We ran HISS on Hg1 Te2 Zn1 (I-42d) (at 4.5 GPa) and found that its computed lowest direct bandgap is 1.683 eV.
We ran PBE0-1/3 on InGa3Te2S2 (P3m1) and found that its computed lowest direct bandgap is 1.841 eV.
When O3 Sn1 Ti1 (P21/m) (on the lattice of PbTiO3) is calculated with SCAN, the computed lowest direct bandgap is 2.352 eV.
We ran GW (G0W0@r2SCAN) on C1 Mg1 N2 (R-3m) (+1% uniaxial strain along [0001]) and found that its computed lowest direct bandgap is 6.790 eV.
We ran HSE06 hybrid DFT on Ba2 O9 Sr1 W2 (R-3m) (+2.25% shear strain between [1-100] and [0001]) and found that its computed lowest direct bandgap is 4.139 eV.
When As2 Ba1 Li2 Sr1 (P-3m1) is calculated with PBE0, the computed lowest direct bandgap is 2.333 eV.
We ran GAM on ZrTiSnSe6 (P3m1) (+1% uniaxial strain along [0001]) (remark: doubtful: the gap is so narrow that the bands may be crossed or inverted) and found that its computed lowest direct bandgap is 0.203 eV.
When Ge1 O4 Zn2 (Cmmm) is calculated with HSE06 hybrid DFT, the computed lowest direct bandgap is 3.070 eV. Experiment gives Ge1 O4 Zn2 (willemite, R-3) a band gap of 4.6 eV.
We ran mBEEF on In2 S2 Se1 (I41md) and found that its computed lowest direct bandgap is 2.342 eV.
We ran evGW0@r2SCAN on ullmannite-type IrSbSe and found that its computed lowest direct bandgap is 1.776 eV.
We ran vdW-DF-cx on N (Cmcm) (+1.5% uniaxial strain along [010]) and found that its computed lowest direct bandgap is 6.704 eV. In the lab, N2 (Pa-3) shows an optical gap of 8.5 eV (film, 6 K, VUV absorption).
We ran PBE0 on Cs3K2AgSb2 (R-3m) and found that its computed lowest direct bandgap is 2.577 eV.